DFT results

compound  symmetry  functional  remark  result  experiment
fergusonite neodymium orthoniobate  -  HSE06  4f levels left out  calculated Eg (direct) 5.35 eV  -
CaCs₂Cl₄  I4/mmm  HSE06  -  calculated Eg (direct) 6.62 eV  -
Ge₃TeF₆  P1  HSE06  -  calculated Eg (direct) 2.54 eV  -
LaAgI₄O₁₂  Cc  HSE06  -  calculated Eg (direct) 3.99 eV  -
Pb₃SrGeSe₅  R3m  HSE06  -  calculated Eg (direct) 0.96 eV  -
Zn₄Te₅  C2  HSE06  -  calculated Eg (direct) 2.22 eV  -
NbKN₂  Pbca  HSE06  -  calculated Eg (direct) 3.21 eV; crystal density 3.64 g/cm^3; ΔE vs. competing phases -182 meV atom⁻¹  -
calcite-type indium(III) borate  -  HSE06  -  calculated Eg (direct) 5.28 eV  -
CuSm₂Li₂As₃  P6₃mc  HSE06  4f levels left out  calculated Eg (direct) 1.42 eV  -
BiKF₄  R3̄m  r²SCAN  -  calculated Eg (direct) 5.25 eV  -
In₂ScLiF₆  Fm3̄m  HSE06  -  calculated Eg (direct) 3.91 eV  -
Hf(CN2)2  C2/m  HSE06  -  calculated Eg (direct) 3.54 eV  -
potassium bromate  R3m  r²SCAN  -  calculated Eg (direct) 4.05 eV  -
N₃H₂₀Si₄Cl₃  P2  HSE06  -  calculated Eg (direct) 3.73 eV  -
Na4ZnPCl3  P63/mmc  HSE06  -  calculated Eg (direct) 2.50 eV  -
Mg3ZnTe4  I-42m  HSE06  -  calculated Eg (direct) 2.94 eV  -
PtCs₂O  P3̄m1  HSE06  -  calculated Eg (direct) 1.54 eV; crystal density 7.18 g/cm^3; ΔE vs. competing phases 216 meV atom⁻¹  -
antimony sesquioxide  P4₂/nmc  r2SCAN+rVV10  -  calculated Eg (direct) 2.28 eV  Sb2O3 (orthorhombic, Pccn): optical gap 3.3 eV
lithium scandium oxide  I4₁/amd  HSE06  -  calculated Eg (direct) 5.86 eV; crystal density 3.43 g/cm^3; ΔE vs. competing phases -62 meV atom⁻¹  -
Li5I2Br3  C2/m  r2SCAN+D4  -  calculated Eg (direct) 4.93 eV  -
diyttrium trichloride  C2/m  HSE06  -  calculated Eg (direct) 1.32 eV  optical gap 1.14 eV (at room temperature, from optical reflectance, on a pressed powder)
Hg₂MgSe₂S  Cmc2₁  PBE  -  calculated Eg (direct) 0.34 eV  -
Bi2GeSe4  R3m  HSE06  -  calculated Eg (direct) 0.46 eV  -
Cs4AgCl3  P4/mmm  HSE06  -  calculated Eg (direct) 1.99 eV  -